We ran DFT (r2SCAN) on Nb2S5(100) surface (space group #5) (7.8 Å thin film) and found that its CBM depth below vacuum is 5.36 eV. We ran rev-vdW-DF2 on a two-dimensional crystal of V2TaAsS6 (space group #8) (number of layers: 1) (remark: doubtful) and found that its CBM depth below vacuum is 3.71 eV. When ScAlO3(11-20) surface (space group #161) (7.6 Å thin film) is calculated with DFT-PBE, the CBM depth below vacuum is 2.72 eV. When GeSiN2O(010) surface (space group #9) (8.6 Å thin film) is calculated with DFT-PBE, the CBM depth below vacuum is 4.31 eV. We ran DFT-PBE on a thin (110)-oriented layer of GaSb (~11 Å thick, outermost Sb replaced by Bi) and found that its CBM depth below vacuum is 3.79 eV. We ran DFT-PBE on a two-dimensional crystal of Bi3SbTe6 and found that its CBM depth below vacuum is 4.46 eV. When a two-dimensional crystal of WMoSe2Te2 (space group #8) (2 ML) is calculated with HSE06@PBE, the CBM depth below vacuum is 3.46 eV. We ran DFT-PBEsol on Hg2Zn3S4Se(010) surface (space group #44) (5.9 Å thin film) and found that its CBM depth below vacuum is 4.26 eV. We ran hybrid DFT (HSE06) on a sheet of V2Cl3Br3 (remark: doubtful: the cells may differ in a second way, such as a distortion that only some of them made, so their differences needn't come from the stated change) and found that its CBM depth below vacuum is 5.86 eV. We ran DFT-PBE on the (11-20) surface of Ge5SiC2 (space group P3m1) (7.2 Å film) and found that its CBM depth below vacuum is 4.26 eV. When KO3Br(11-20) surface (space group #160) (9.1 Å thin film) is calculated with SCAN, the CBM depth below vacuum is 2.28 eV. We ran DFT-PBE on LaSiGeTaO8(100) surface (space group #119) (6.9 Å thin film) and found that its CBM depth below vacuum is 4.03 eV. When TiO2-II(100) surface (space group #60) (6.9 Å thin film) is calculated with HSE03, the CBM depth below vacuum is 4.99 eV. In experiments on TiO2 (rutile, P42/mnm), the electron affinity is 4 eV. When a sheet of SiC (space group P-6m2) (2 layers) is calculated with PBE0@PBE (remark: doubtful), the CBM depth below vacuum is 2.59 eV. Experiment gives SiC (6H, P63mc) an electron affinity of 3.3 eV. When CuBiOTe(100) surface (space group #129) (8.0 Å thin film) is calculated with DFT-PBEsol, the CBM depth below vacuum is 3.72 eV. When AlN(110) surface (space group #216) (4.7 Å thin film) is calculated with DFT-PBE, the CBM depth below vacuum is 3.56 eV. As measured, AlN (P63mc) has an electron affinity of 1.9 eV. When the (11-20) surface of Sn3Si (space group P3m1) (6.6 Å film, hydrogen-capped) is calculated with DFT-PBEsol, the CBM depth below vacuum is 3.36 eV. When AlBN2(010) surface (space group #26) (10.1 Å thin film) is calculated with DFT-PBE, the CBM depth below vacuum is 3.10 eV. When zinc blende SnGe(110) surface (8.6 Å slab, dangling bonds saturated with H) is calculated with DFT-PBE, the CBM depth below vacuum is 4.02 eV. When GaAlN2(11-20) surface (space group #156) (6.3 Å thin film) is calculated with HSE06@PBE, the CBM depth below vacuum is 3.21 eV. We ran DFT-PBEsol on the (110) surface of SrCaTe2 (space group P4/mmm) (19.4 Å film) and found that its CBM depth below vacuum is 2.95 eV. When a two-dimensional crystal of Sb2Se2Te (space group #160) (number of layers: 1) is calculated with rev-vdW-DF2 (remark: doubtful), the CBM depth below vacuum is 4.98 eV. We ran HSE06@PBE on a two-dimensional crystal of 2H-WS2 (number of layers: 1) and found that its CBM depth below vacuum is 3.54 eV. In experiments on WS2 (R3m), the electron affinity is 3.62 eV (film, 1 layer, inverse photoemission with UPS). When a two-dimensional crystal of Hf2Zr2P4I3Cl is calculated with DFT-PBEsol (remark: doubtful), the CBM depth below vacuum is 4.39 eV.